Simulation summary

Sc₄Au₄Sn₃Ge (P4̄3m, no. 215) by r2SCAN meta-GGA (remark: doubtful: the gap is so narrow that the bands may be inverted) => hole effective mass (harmonic mean over directions) 0.287 m0
SrPb₅Se₆ (C2/m, no. 12) by GGA-PBEsol => mean atomic volume 28.7 Å³/atom
SrAsH (P21/m), +0.8% biaxial strain in the (010) plane by rVV10+SOC => strain energy per atom 0.590 meV atom⁻¹, half-trace of the in-plane stress tensor (compression negative) 0.514 GPa
InGa₄AsSb₄ (R3m, no. 160) by GGA-PBEsol => c33 104.8 GPa, c44 25.75 GPa, Poisson's ratio (Voigt–Reuss–Hill average) 0.268, Vickers hardness predicted by an empirical model 4.255 GPa, polycrystalline longitudinal sound velocity 3.998 km/s, aggregate shear-wave velocity V_S 2.251 km/s
CsAlSeS (Ama2, no. 40), +1% uniaxial strain along [001], other dimensions held by TM => strain energy per atom 0.135 meV atom⁻¹, uniaxial normal stress (compression negative) 0.156 GPa
PtPdSn₄ (P4/mmm, no. 123) by PET-OMAD-S (machine-learned potential) (remark: without LO-TO splitting) => ω_max(Γ) 161 cm⁻¹
RbHS (Cmcm, no. 63) by r2SCAN+D3(BJ) => softest optical mode frequency at q = 0 (negative if unstable) 51.33 cm⁻¹, average high-frequency dielectric constant 2.755, long-wavelength index of refraction (isotropic average) 1.660
Nb₆C₂ON₃ (Cm, no. 8), -2.4% biaxial strain in the (001) plane by HSE06 hybrid DFT => N(E) within ~0.4 eV of E_F 0.115 states/eV per atom, strain energy per atom 25.49 meV atom⁻¹, half-trace of the in-plane stress tensor (compression negative) -15.29 GPa
Cd₂SiO₄ (I4/mmm, no. 139), on the lattice of Sr2SiO4 by HSE06 hybrid DFT => theoretical VBM–CBM gap 1.59 eV
stannite Cu₂ZnGeSe₄ (I4̄2m, no. 121) by r2SCAN meta-GGA => mean atomic volume 21.8 Å³/atom; vs experiment: volume 21.73 Å³/atom (diffraction)
Mo4CoSi (I422) by GAM => mean atomic volume 14.1 Å³/atom
PbHgSSe (P3m1) by GGA-PBEsol (remark: doubtful) => average high-frequency dielectric constant 13.02, mean phonon thermal conductivity κ_ph at a temperature of 300 K 1.053 W/mK, phonon thermal conductivity κ_ph in the plane normal to c at room temperature 1.164 W/mK, c-axis component of the lattice thermal conductivity tensor at room temperature 0.832 W/mK, κ_l,avg (300 K, no isotope scattering) 1.057 W/mK, long-wavelength index of refraction (isotropic average) 3.608
LiScC (F4̄3m, no. 216), -1% uniaxial strain along [111] by r2SCAN meta-GGA => lattice parameter a 5.312 Å, density 2.833 g/cc, average nearest-neighbor distance 2.278 Å, minimum first-shell coordination distance d_min of Li 2.273 Å, largest Li–ligand distance in the first coordination shell 2.309 Å, average lateral strain 0.314 %
ordered Si₀.₈₇₅Sn₀.₁₂₅ (I4̄2m, no. 121) by r2SCAN meta-GGA => Debye temperature Θ_D from the average sound velocity 531.2 K
ZrTeS₄ (C2/m, no. 12) by r2SCAN+D3(BJ) (remark: without LO-TO splitting) => ω_max(Γ) 319 cm⁻¹
TiNbSi₂ (C2/m, no. 12) by GGA-PBEsol => B_0 157 GPa